A neutral O interstitial in Ca6PtO8 (space group Fm-3m) (30-atom cell) was studied in HSE03, where its calculated largest eigenvalue gap in the neighborhood of the Fermi level equals 3.099 eV and its calculated occupied-unoccupied gap equals 3.099 eV.
monoclinic Zn2GeSi2O8 (space group C2/m) was studied in r²SCAN+D3(BJ)-ATM, where its calculated largest eigenvalue gap in the neighborhood of the Fermi level equals 3.471 eV and its calculated occupied-unoccupied gap equals 3.471 eV.
Within SOGGA11, cubic rubidium nickel trifluoride (space group Pm-3m) is found to have a calculated largest eigenvalue gap in the neighborhood of the Fermi level of 1.210 eV and a calculated occupied-unoccupied gap of 1.210 eV.
Within HSE06+D3(BJ), monoclinic CdSn2I6 (space group C2/m) is found to have a calculated largest eigenvalue gap in the neighborhood of the Fermi level of 2.185 eV and a calculated occupied-unoccupied gap of 2.185 eV.
Experiment gives undoped ZnSnAs2 (I-42d) a band gap of 0.7 eV (polycrystal, thermal gap from Arrhenius slope of high-temperature conductivity). Within r2SCAN, Se_As in chalcopyrite zinc tin diarsenide (1/16 substitution) is found to have a calculated largest eigenvalue gap in the neighborhood of the Fermi level of 0.233 eV and a calculated occupied-unoccupied gap of 0.000 eV.
Within DD-r²SCANH, Ti_La in rhombohedral NaLa2FeO6 (space group R-3) (1/6 substitution) (remark: doubtful) is found to have a calculated largest eigenvalue gap in the neighborhood of the Fermi level of 1.741 eV.
Experiment gives MgGeO3 (Pbca) an optical gap of 5.68 eV (polycrystal, 295 K, diffuse reflectance). CaIrO3-type magnesium metagermanate was studied in TM, where its calculated largest eigenvalue gap in the neighborhood of the Fermi level equals 3.108 eV and its calculated occupied-unoccupied gap equals 3.108 eV.
Se_As in tetragonal In4P2AsSb (space group I-4) (1/5 substitution) was studied in HSE06, where its calculated largest eigenvalue gap in the neighborhood of the Fermi level equals 0.599 eV and its calculated occupied-unoccupied gap equals 0.000 eV.
Experiment gives Cu2SiS3 (phase not stated) a band gap of 2.56 eV. orthorhombic Cu2SiS3 (space group Cmc2_1) was studied in r²SCAN+rVV10, where its calculated largest eigenvalue gap in the neighborhood of the Fermi level equals 1.518 eV and its calculated occupied-unoccupied gap equals 1.518 eV.
Within RS-DDH, neutral V_S (next to 1 Bi, 2 In and 1 Zn) in orthorhombic ZnBiInS4 (space group Imma) (supercell of 28 atoms) is found to have a calculated largest eigenvalue gap in the neighborhood of the Fermi level of 1.816 eV and a calculated occupied-unoccupied gap of 1.816 eV.
Ta substituting for Ag in Ag2ZnSnS4 (space group I-42m) (1 in 10) was studied in r2SCAN, where its calculated largest eigenvalue gap in the neighborhood of the Fermi level equals 0.601 eV and its calculated occupied-unoccupied gap equals 0.601 eV.
In experiments on WS1.4Se0.6 (alloy, P63/mmc), the optical gap is 1.81 eV (1 layer, micro-photoluminescence peak). monoclinic W5S7Se3 (space group Cm) was studied in mTASK, where its calculated largest eigenvalue gap in the neighborhood of the Fermi level equals 1.462 eV and its calculated occupied-unoccupied gap equals 1.462 eV.
Within DSH, rhombohedral HNiOF (space group R3m) is found to have a calculated largest eigenvalue gap in the neighborhood of the Fermi level of 7.030 eV, a calculated occupied-unoccupied gap of 7.030 eV and a maximum spin magnetic moment on a single atom of 1.824 μ_B.
When CdZn4S5 (alloy, F-43m) is measured, the band gap is 3.25 eV (film, 190 nm, optical absorption). Within r2SCAN, neutral Cd_i in monoclinic CdZn4S5 (space group Cm) (supercell of 30 atoms) is found to have a calculated largest eigenvalue gap in the neighborhood of the Fermi level of 1.433 eV and a calculated occupied-unoccupied gap of 0.960 eV.
Within r2SCAN, neutral V_Se (site 4 of 4) in monoclinic Cd5HgSe4Te2 (space group Cm) (supercell of 36 atoms) is found to have a calculated largest eigenvalue gap in the neighborhood of the Fermi level of 0.957 eV and a calculated occupied-unoccupied gap of 0.957 eV.
Neutral V_N (4-fold site) in monoclinic Li3H3N2 (space group Pm) (supercell of 32 atoms) was studied in TASK, where its calculated largest eigenvalue gap in the neighborhood of the Fermi level equals 1.796 eV and its calculated occupied-unoccupied gap equals 1.049 eV.